DFT (r2SCAN) predicts that ReTe4W in #187 (at 4.5 GPa) has a DOS within ~0.2 eV of E_F of 0.583 states/eV per atom.
DFT (PBE) gives HfSi4Ta3 in #25 a DOS within ~0.2 eV of E_F of 0.453 states/eV per atom.
WC predicts that full-Heusler CoFe2Ga in #225 has a DOS within ~0.2 eV of E_F of 1.136 states/eV per atom, an average v_F of 2.743 10⁵ m/s, a spin polarisation in the vicinity of the Fermi level of -58.06 % and a maximum atom-resolved spin moment of 2.191 μB.
Experimentally, FeO (Fm-3m) has an ordered moment of 4.03 μB (for Fe, for the composition Fe₀.₉₉O, at 8 K, by neutron diffraction, on a powder). DFT (PBE) predicts that B1 ferrous oxide has a DOS within ~0.2 eV of E_F of 0.633 states/eV per atom, an average v_F of 3.205 10⁵ m/s, a spin polarisation in the vicinity of the Fermi level of -96.06 % and a maximum atom-resolved spin moment of 3.577 μB.
WC gives cubic Laves phase HfZn2 a DOS within ~0.2 eV of E_F of 1.122 states/eV per atom.
WC predicts that C2MoSi in #115 (+3% biaxial strain in the (001) plane) has a DOS within ~0.2 eV of E_F of 0.652 states/eV per atom and an average v_F of 3.983 10⁵ m/s.
LAK predicts that Ti2SbAsTe5 in P3m1 has a DOS within ~0.2 eV of E_F of 0.737 states/eV per atom.
DFT-LDA predicts that 4H-Ag in P63/mmc has a DOS within ~0.2 eV of E_F of 0.272 states/eV per atom and an average v_F of 13.60 10⁵ m/s.
PW91 predicts that CrMoN2 in #164 has a DOS within ~0.2 eV of E_F of 0.650 states/eV per atom.
DFT (r2SCAN) predicts that C6Cu in #191 has a DOS within ~0.2 eV of E_F of 0.265 states/eV per atom.
r²SCAN+D3(BJ) predicts that AuCuSn2 in P-3m1 (+2.4% uniaxial strain along [0001]) has a DOS within ~0.2 eV of E_F of 0.309 states/eV per atom and an average v_F of 11.99 10⁵ m/s.
DFT (PBEsol) predicts that AgCuIn4 in #97 (+3% uniaxial strain along [001]) has a DOS within ~0.2 eV of E_F of 0.390 states/eV per atom, an E(ε) − E(0) of 1.812 meV/atom and a uniaxial tensile stress (negative in compression) of 0.753 GPa.
PW91 gives Al2CoRh in #12 (remark: not the ground state) a DOS within ~0.2 eV of E_F of 0.723 states/eV per atom, an average v_F of 3.645 10⁵ m/s, a spin polarisation in the vicinity of the Fermi level of -26.08 % and a maximum atom-resolved spin moment of 0.881 μB.
BLYP gives rock salt hafnium mononitride a DOS within ~0.2 eV of E_F of 0.328 states/eV per atom and an average v_F of 10.27 10⁵ m/s.
DFT-LDA predicts that InSc2 in #194 (-3.6% biaxial strain in the (10-10) plane) has a DOS within ~0.2 eV of E_F of 1.349 states/eV per atom.
rev-vdW-DF2 gives C2CaTl2 in #164 (remark: doubtful) a DOS within ~0.2 eV of E_F of 0.032 states/eV per atom.